compound; space group; case; theory; remark; calculated band-gap energy [eV]; experimental value
SnCoTe; #14; on the lattice of RhSnTe; HSE06; -; 0.2; -
ScGeNO2; #74; on the lattice of ScTiNO2; PBEsol0; -; 2.7; -
BaZn2Si; P63/mmc; on the lattice of BaLi2Si; LAK; -; 0.0; -
NbCaBa2S6; #12; at 2 GPa; HSE06; -; 0.0; -
SnH2Br2; #15; -; HSE06+D3; -; 5.0; -
FeSc2Mg; #123; -; r²SCAN; -; 0.0; -
selenium disulphide (SeS2); #164; -; DD-RSH-CAM; -; 0.9; -
Pd2Ru3Ta3; #47; -2.25% biaxial strain in the (100) plane, other dimensions held; WC; -; 0.0; -
Na2Sc2As2O; I4/mmm; +1.2% uniaxial strain along [001]; optB88-vdW; -; 0.0; -
Sn2AgNi; #11; on the lattice of NiCuSn2; HSE06; -; 0.0; -
BaYCu2Ge2; P-3m1; -; HSE03; -; 0.0; -
SnMn4Se8; #166; spins ferromagnetic; r²SCAN; -; 0.0; -
NbLu3O7; #62; -; HSEsol; -; 4.5; NbLu3O7 (alloy, Fm-3m): band gap 3.8 eV (absorption edge in optical transmission)
Ni2PdPt2Co3; #47; -1.2% uniaxial strain along [001]; r²SCAN; -; 0.0; -
famatinite Cu3SbS4; I-42m; -0.5% uniaxial strain along [001]; HSE06; doubtful; 0.5; unstrained Cu3SbS4 (famatinite, I-42m): band gap 0.74 eV (298 K)
P; Cmme; -; OFR2; -; 0.0; P (black phosphorus (orthorhombic), Cmce): band gap 0.33 eV (4.4 K, scanning tunneling spectroscopy)
AlAg2Ca; #194; -; r²SCAN; -; 0.0; -
Cd3Bi2S2Cl8; C2/m; -; rev-vdW-DF2; -; 2.6; -
Al2Ni2LaMg; #164; on the lattice of MgLaNi2Ga2; HSE06; -; 0.0; -
CdZrN2; I41/amd; -; DD-RSH-CAM; -; 1.4; -
CuAlCo5; #107; +1.6% biaxial strain in the (001) plane; HSE06; doubtful: the cell isn't fully relaxed; 0.0; -
ZnSr2Ba3O6; #5; -; PBEsol; -; 2.7; -
C4H12Br4FeP; F-43m; -1% biaxial strain in the (001) plane; TASK; -; 2.3; -
Pt8Ti; #139; -1% uniaxial strain along [110]; r²SCAN; -; 0.0; -